First-principles data

1. wurtzite MgO (P63mc), at 3 GPa: SCAN hole mass (harmonic mean over directions) 0.907 m_e
2. Mg4HfTiO8 (P2221), +1.6% biaxial strain in the (001) plane: DFT-HSE06 computed band gap 5.33 eV
3. AsGa₃P₂ (P3m1, No. 156), uniaxial [0001] strain of +2.25%, laterally clamped: HSE06@PBE computed band gap 1.92 eV
4. Ga (I-43d, No. 220), (111)-plane biaxial strain: -1%: PBE+D4 density of states within about 0.2 eV of the Fermi level 0.396 states/eV per atom
5. As₂CaCd₂ (P-3m1, No. 164): DFT-PBE (remark: without LO-TO splitting) top optical phonon 178 cm⁻¹
6. AuCd₂ (I4/mcm, No. 140): DFT (LDA) density 11.96 g/cm³, mean distance to the nearest neighbour 2.789 Å, lattice constant a 6.601 Å, lattice constant c 5.378 Å, mean distance from the Cd site to its 15 nearest neighbours 3.221 Å
7. γ-N₄Si₃, +1.6% biaxial strain parallel to (001), zero out-of-plane strain: DFT-PBEsol (remark: doubtful) energy relative to the unstrained cell 9.144 meV/atom
8. GaLiMo₂O₈ (P-1, No. 2), (010)-plane biaxial strain: -2.4%: DFT-HSE06 computed band gap 4.75 eV
9. CuIn (Pm-3m, No. 221): DFT-PBEsol (remark: without LO-TO splitting) top optical phonon 131 cm⁻¹
10. ordered Sc₀.₈In₀.₂N (C2/m, No. 12): PET-OMat-S+D3(BJ) (machine-learned potential) bulk modulus 199 GPa
11. eta-Cu2In (P63/mmc), on the lattice of Ni2In: AM05 computed band gap 0.00 eV
12. AlB2-type B₂Mg: DFT-PBEsol density of states within about 0.2 eV of the Fermi level 0.232 states/eV per atom, mean Fermi velocity 8.436 10⁵ m/s, shear modulus (Hill average) 129.2 GPa, Young's modulus (Hill average) 302.5 GPa, elastic constant C11 446.2 GPa, elastic constant C12 58.45 GPa [experimental value: shear modulus 115.6 GPa (polycrystal, 295 K, resonant ultrasound spectroscopy), Young's modulus 273.5 GPa (ceramic, resonant ultrasound spectroscopy)]
13. HfO₄V (R-3m, No. 166): DFT-r2SCAN density of states within about 0.2 eV of the Fermi level 0.449 states/eV per atom, spin polarisation near the Fermi level 100 %, largest spin moment on one atom 1.130 μB
14. Cs₃F₉Mn₂Zn (P6₃/mmc, No. 194): PBE+U energy of formation -2.93 eV per atom
15. rock-salt NaBr (Fm-3m), +2% uniaxial strain along [001]: PBE0@PBE computed smallest direct gap 5.913 eV [experimental value: unstrained NaBr (NaCl structure, Fm-3m): band gap 7.5 eV]
16. AlRu₂W (P4/mmm, No. 123): DFT-PBEsol density of states within about 0.2 eV of the Fermi level 0.578 states/eV per atom, mean Fermi velocity 4.831 10⁵ m/s